GeS2 (space group P42/nmc), sheet, 3 layers by HSE06@PBE => calculated band gap 2.29 eV [experiment: bulk GeS2 (amorphous, glass): optical gap = 3.2 eV (approximate)]
HfZrS4 (space group C2/m), sheet, 1 layer by r2SCAN+D3(BJ) => energy of formation -1.80 eV per atom
(311)-oriented fcc ruthenium surface, t$_{film}$ = 13.5 Å by DFT (LDA) => surface energy 3.57 J/m²
Ge1 Si2 (space group Imm2), neutral V$_{Ge}$ center, supercell size: 30 atoms, chemical potential limit: Si-rich by SCAN (remark: doubtful: it includes the strain energy of another functional's geometry) => defect formation energy 4.20 eV
(100)-oriented Cu2Sb-type manganese aluminum germanide surface, t$_{film}$ = 3.8 Å by DFT (PBEsol) => work function 4.54 eV
Ir1 Ni4 Pd1 Si8 Zr2 (space group Pm) by DFT (PBEsol) => energy of formation -0.59 eV per atom
Mo2 Nb2 W1 (space group R-3m) by DFT (PBEsol) => energy of formation -0.09 eV per atom
Ag1 Cu2 Pt1 (space group Pmm2) by PET-MAD-S 1.6 (machine-learned potential) => lowest optical phonon at the zone centre (negative if imaginary) 87.99 cm⁻¹
cadmium aluminum selenide (space group C2) by PET-OMAD-S (machine-learned potential) => volume 25.3 Å³ per atom [experiment: CdAl2Se4 (I-4): volume = 25.20 Å³/atom (diffraction)]
Hf1 O4 V1 (space group P2$_1$) by DFT (PBEsol) => volume 10.1 Å³ per atom
Ta4CuPt3Al8 (space group Immm) by PET-OMat-S (machine-learned potential) => volume 15.9 Å³ per atom
RuIr (space group C2/m), (100) surface, 17.5 Å film by revPBE (remark: doubtful: it includes the strain energy of another functional's geometry) => surface energy 2.28 J/m²
Mo3 S4 Te4 W1 (space group Pm), neutral V$_{Mo}$ center (site 3 of 3), 24-atom host supercell by DFT (LDA) (remark: doubtful) => net spin moment of the cell 0.322 μB, largest spin moment on one atom 0.110 μB
BiSb3Te6, neutral Te vacancy (site 6 of 6) in a sheet, 20-atom cell by DFT (PBEsol) => height between the outermost atoms 7.337 Å, mean outward shift of the defect site's first shell of neighbours -0.062 Å, largest shift of a host atom 0.202 Å
Mg1 O2 Zn1 (space group P3m1), Mn$_{Zn}$ center (site 3 of 3), x_Mn = 16.7% by DFT (PBEsol) => lattice constant a 3.273 Å, lattice constant c 15.45 Å, mean distance from the doped site to its 4 nearest neighbours 2.019 Å, change in volume per atom 0.930 %
Cd1 Hg1 Te2 (space group P3m1), neutral V$_{Te}$ center (next to 1 Cd and 3 Hg), vs. pure elements, 36 atoms/cell by DFT (PBEsol) => defect formation energy 2.13 eV
Cd2 Mg1 S2 Te1 (space group Cc) by DFT (r2SCAN) => energy of mixing from MgCd2S3 and MgCd2Te3 in the Imm2 structure 17.56 meV/atom
(010)-oriented N3 Nb2 Ta1 surface (space group Amm2), t$_{film}$ = 5.9 Å by DFT (PBE) => density of states within about 0.2 eV of the Fermi level 0.613 states/eV per atom
(100)-oriented B31 nickel monosilicide surface, t$_{film}$ = 7.7 Å by PBE+D2 (remark: doubtful: it includes the strain energy of another functional's geometry) => surface energy 2.66 J/m²
Ni1 Pd1 Si2 (space group Pmn2$_1$), neutral V$_{Ni}$ center, vs. pure elements, 32 atoms/cell by DFT (PBE) => defect formation energy 1.90 eV
Hf3ZrC4 (space group Pmmm), neutral Hf-on-Zr antisite, 32-atom cell by DFT (r2SCAN) (remark: doubtful) => density of states within about 0.4 eV of the Fermi level 0.125 states/eV per atom
HfTiV2O8 (space group Pm) by PBEsol0 => largest spin moment on one atom 1.003 μB
Ba2CoNiO5 (space group P4/mmm) by TPSS => density of states within about 0.4 eV of the Fermi level 0.667 states/eV per atom, spin polarisation near the Fermi level -77.26 %, largest spin moment on one atom 2.469 μB
(110)-oriented zinc-blende SiGe surface (space group F-43m), H-terminated 9.8 Å slab by PW91 => ionization potential 4.59 eV